How well do first-principles methods describe demartinite (K2SiF6) (P63mc)?

Volume. Calculations give 15.07 Å³/atom with PBE and 14.54 Å³/atom with HSE06. Measurements give 14.16 Å³/atom (diffraction).